Compound, Symmetry, System, Functional, Remark, Result, expt.
ordered Cd0.5Zn0.5S0.75Se0.25, P3m1, uniaxial [0001] strain of +1.5%, DFT (PBEsol), -, volume 22.9 Å³ per atom, -
BaGeO2S, P4/mmm, -, MACE-MPA-0 (machine-learned potential), without LO-TO splitting, highest zone-center phonon 308 cm⁻¹, -
CdMnO3, I4/mcm, -, DFT (PBEsol), doubtful: the gap is so narrow that the bands may be inverted, hole mass (harmonic mean over directions) 2.217 m_e, -
HfSnSe4, P-4m2, at 1.5 GPa, DFT (PBEsol), -, density of states within about 0.2 eV of the Fermi level 0.197 states/eV per atom, -
rock-salt NaH, -, -, DFT (PBEsol), -, volume 13.8 Å³ per atom, volume = 14.53 Å³/atom (diffraction)
Pb2CuO2Cl2, I4/mmm, -, TPSS, -, calculated band gap 0.00 eV, -
ZrTi2VSi4, Pmm2, -, DFT-LDA, "doubtful: the k-mesh, or the interpolation on it, may be too coarse", density of states within about 0.2 eV of the Fermi level 0.577 states/eV per atom, -
TaAsCl, R3m, external pressure of 2 GPa, PBE+D3(BJ), -, density of states within about 0.2 eV of the Fermi level 0.467 states/eV per atom, -
NiAgCu2, R-3m, -, DFT (PBE), -, density of states within about 0.2 eV of the Fermi level 0.530 states/eV per atom; mean Fermi velocity 5.491 10⁵ m/s; spin polarisation near the Fermi level -15.16 %; largest spin moment on one atom 0.189 μB, -
CoPd, P-6m2, uniaxial [11-20] strain of +1.2%, DFT-LDA, -, magnetic moment 1.09 μB per atom, unstrained CoPd (phase not stated): saturation moment per atom = 1.16 μB
HfGeSi2O8, Pm, -, GW (G0W0@PBE), -, calculated band gap 4.02 eV, -
ZrO2, Pbcn, in the unit cell of TiO2, DFT (PBE), without LO-TO splitting, highest zone-center phonon 827 cm⁻¹, "unstrained ZrO2 (monoclinic, P21/c): highest zone-centre phonon = 757 cm⁻¹ (highest Raman-active mode, Raman spectroscopy)"
gamma-Si3N4, -, -, DFT (PBEsol), -, calculated smallest direct gap 3.312 eV, "band gap = 5.05 eV (γ, spinel)"
ScYSi2O7, C2, -, MACE-MPA-0 (machine-learned potential), -, volume 12.5 Å³ per atom, -
LaTaO4, P-4m2, on the lattice of LuTaO4, MACE-MPA-0+D3(BJ) (machine-learned potential), -, lowest optical phonon at the zone centre (negative if imaginary) 103.4 cm⁻¹, -
alpha-Sr3P2O8, -, -, PBE0@PBE, -, calculated smallest direct gap 8.440 eV, -
B2 NiMn, Pm-3m, -, DFT (PBEsol), -, magnetic moment 2.18 μB per atom, -
β-InSe, P6_3/mmc, "(0001) biaxial strain, ε = +1.6%", PBE+D3(BJ), -, volume 30.1 Å³ per atom, -
La2Co2AlAs, P4mm, -, WC, -, density of states within about 0.2 eV of the Fermi level 0.659 states/eV per atom; spin polarisation near the Fermi level 22.97 %; largest spin moment on one atom 0.571 μB, -
Sn3S5Se, P3m1, external pressure of 1.5 GPa, PBE+D3(BJ), doubtful, hole mass (harmonic mean over directions) 0.704 m_e, -
MnFe, Pm-3m, -, DFT (PBE), -, elastic constant C12 194.5 GPa; elastic constant C44 156.6 GPa; largest spin moment on one atom 1.642 μB; Poisson's ratio (Hill average) 0.313; longitudinal speed of sound in a polycrystal 6.538 km/s; transverse speed of sound in a polycrystal 3.413 km/s, -
Cu4ClI3, Cm, +1.8% shear strain between [001] and [010], GFN1-xTB (tight binding), -, electron effective mass 0.23 electron masses, -
GaSe, -, "two-dimensional (2D) nanosheet, both in-plane lattice constants changed by +1.5%", vdW-DF2, without LO-TO splitting, highest zone-center phonon 273 cm⁻¹, -
Li2TaAsO6, R-3, -, PET-OMat-S (machine-learned potential), -, lowest optical phonon at the zone centre (negative if imaginary) 109.0 cm⁻¹, -
CoPdF4, Cmmm, "(001) biaxial strain, ε = +1%", DFT (PBE), -, lattice constant a 7.052 Å; lattice constant b 7.101 Å; lattice constant c 3.185 Å; density 5.026 g/cm³; mean distance to the nearest neighbour 2.043 Å; shortest distance from F to its first shell of neighbours 1.973 Å, -
rutile HfO2, -, -, DFT (PBEsol), -, electron effective mass 0.72 electron masses, -
NaBiTi2O6, C2/m, -, LAK, doubtful: it includes the strain energy of another functional's geometry, formation energy -2.65 eV per atom, -
MgZrRuIn, P4mm, -, DFT (PBEsol), -, formation energy -0.31 eV per atom, -
ordered PbZr0.5Ti0.5O3, P4/mmm, in the unit cell of Ba2ZrTiO6, PBE0, -, calculated smallest direct gap 4.016 eV, -
MgSc2S4 thiospinel, -, I41/amd before relaxation, hybrid DFT (HSE06), -, calculated smallest direct gap 2.622 eV, "band gap = 3.0 eV (powder, 300 K, optical)"
YBaCuFeO5, P4mm, -1% biaxial strain in the (001) plane, DFT (PBE), doubtful, strain normal to the (001) plane 1.346 %, -
CoNiAl2, P21, at 6 GPa, PET-OMat-S (machine-learned potential), -, volume 11.8 Å³ per atom, -